1. Sc2In3Al3N8 (space group Cmm2): PW91 harmonic average of the effective mass of holes over crystal directions 0.855 m0
2. AuZn2Sn2 (space group Ccc2): PBE+D3(BJ) (remark: doubtful: it includes the strain energy of another functional's geometry) heat of formation 0.02 eV/atom
3. HfW3Mo2N6 (space group C2/m), biaxially strained by -2.4% in the (001) plane: SevenNet-0 (machine-learned potential) cell volume per atom 10.0 Å³/atom
4. TiS (space group P-6m2), [0001] axis strained uniaxially by -2%: PET-OMAD-S (machine-learned potential) cell volume per atom 14.2 Å³/atom [experimental value: unstrained TiS (R-3m): volume 14.86 Å³/atom (diffraction)]
5. SnGe3HfSiN8 (space group Pm), [100] axis strained uniaxially by -0.75%: MACE-MPA-0 (machine-learned potential) cell volume per atom 13.7 Å³/atom
6. LiFeO2 (space group P63mc): MACE-MPA-0 (machine-learned potential) (remark: not the ground state) cell volume per atom 9.9 Å³/atom
7. CaF2-type PtAl2: DFT (PBEsol) DOS within ~0.2 eV of EF 0.390 states/eV per atom, average electron speed at the Fermi level 9.981 10⁵ m/s
8. InScO3 (space group P63/mmc): DFT-LDA lowest optical-branch frequency at the BZ center (negative for an imaginary mode) 69.41 1/cm
9. PbC3 (space group P-4m2), on the lattice of GeC3: DFT (PBEsol) DOS within ~0.2 eV of EF 0.037 states/eV per atom
10. Ta2Ni (space group I4/mcm), lattice parameters set to Zr2Ni values: r2SCAN meta-GGA avg. NN distance rNN 2.714 Å, average distance from the Ta site to its 15 nearest neighbors 3.152 Å
11. 6H-SiC, biaxially strained by -0.8% in the (0001) plane: DFT (PBE) harmonic average of the effective mass of holes over crystal directions 0.711 m0, E_strain 2.892 meV per atom, mean in-plane stress (negative in compression) -4.789 GPa [experimental value: unstrained SiC (6H, P63mc): hole mass 1 m_e (single overall value)]
12. MoSeTe, 2D form: PET-OMAD-S (machine-learned potential) average in-plane Young's modulus Y2D 75.35 N/m
13. greenockite (CdS), biaxially strained by +1% in the (10-10) plane: DFT (PBEsol) cell parameter along the c axis 6.788 Å, density ρ 4.793 g/cm^3, avg. NN distance rNN 2.529 Å, shortest S–X distance (X in the first shell) 2.529 Å, d_max from S to its first coordination shell 2.540 Å, ε⊥ (normal to the (10-10) plane) -1.131 % [experimental value: unstrained CdS (P63mc): a = 4.135, c = 6.712 Å (298 K, powder X-ray diffraction), density 4.8 g/cm³ (Ag-activated scintillator)]
14. In7P6As (space group Imm2), -1.5% axial strain along [001] at fixed cross-section: DFT-LDA (remark: doubtful: the gap is so narrow that the bands may be crossed or inverted) theoretical lowest direct band-gap energy E_dir 0.089 eV
15. LuOI (space group P4/nmm), biaxially strained by -1% in the (001) plane: PBE+D3(BJ) theoretical band gap 3.23 eV
16. Cr (space group Im-3m): r2SCAN meta-GGA cell volume per atom 11.4 Å³/atom [experimental value: volume 11.99 Å³/atom (diffraction)]
17. BaSrZr2O6 (space group Amm2): DFT-LDA cell volume per atom 14.1 Å³/atom
18. WSeS (space group Cm), biaxially strained by -2% in the (001) plane: PBE+D3(BJ) cell parameter a 5.462 Å, unit-cell parameter b 9.454 Å, cell parameter along the c axis 6.563 Å, density ρ 8.986 g/cm^3, avg. NN distance rNN 2.436 Å, shortest S–X distance (X in the first shell) 2.388 Å
19. TaWN2 (space group P-6m2): DFT-LDA DOS within ~0.2 eV of EF 0.416 states/eV per atom, average electron speed at the Fermi level 5.608 10⁵ m/s
20. MnB2 (space group P6/mmm), -1.6% biaxial strain in the (0001) plane: DFT-LDA DOS within ~0.4 eV of EF 0.340 states/eV per atom, largest local magnetic moment (spin contribution) 1.930 Bohr magnetons [experimental value: unstrained MnB2 (P6/mmm): ordered moment 2.6 μB (powder, for Mn, neutron diffraction)]
21. InSc3SeTe5, 2D form: HSE03 (remark: doubtful: this k-mesh is coarse for a metal) workfunction 4.77 eV
22. MnSb2F12, 2D form: r2SCAN meta-GGA ionization potential 8.51 eV
23. MgTiCo6C2 (space group P4/mmm): DFT (PBEsol) second-order elastic constant C44 87.74 GPa
24. PbHfO3 (space group R3m), lattice parameters set to PbTiO3 values: DFT (PBE) theoretical lowest direct band-gap energy E_dir 2.814 eV [experimental value: unstrained PbHfO3 (perovskite, Pbam): band gap 3.4 eV (optical measurement)]
25. ScAl (space group Fd-3m): DFT (PBE) DOS within ~0.2 eV of EF 1.245 states/eV per atom, average electron speed at the Fermi level 2.908 10⁵ m/s
26. AuTe2I (space group Pmma), biaxially strained by -3% in the (010) plane: PBE+D3(BJ) (remark: doubtful) DOS within ~0.2 eV of EF 0.130 states/eV per atom
27. SnHfS2Se2 (space group P2/m): rev-vdW-DF2 (remark: without LO-TO splitting) highest Γ-point phonon frequency 292 1/cm
28. BVSi2 (space group R3m), under 4 GPa: DFT (PBE) cell parameter a 2.981 Å, cell parameter along the c axis 18.96 Å, density ρ 4.028 g/cm^3, avg. NN distance rNN 2.211 Å, shortest B–X distance (X in the first shell) 2.083 Å, d_max from B to its first coordination shell 2.134 Å
29. alpha-Ga2O3 (space group R-3c): DFT (PBEsol) electron band mass 0.22 m0 [experimental value: Ga2O3 (alpha (corundum, rhombohedral), R-3c): electron mass 0.316 m_e (film, along c, infrared ellipsometry)]
30. Cu2O (space group R-3m), [1-100] axis strained uniaxially by -1.2%: PET-OMAD-S (machine-learned potential) cell volume per atom 21.3 Å³/atom [experimental value: unstrained Cu2O (Pn-3m): volume 12.97 Å³/atom (diffraction)]
31. In5GaS6, sheet: HSE06@PBE theoretical band gap 2.54 eV
32. Tl2Al2SSe3 (space group P3m1), [1-100] axis strained uniaxially by -2.4%: DFT (PBE) electron band mass 0.11 m0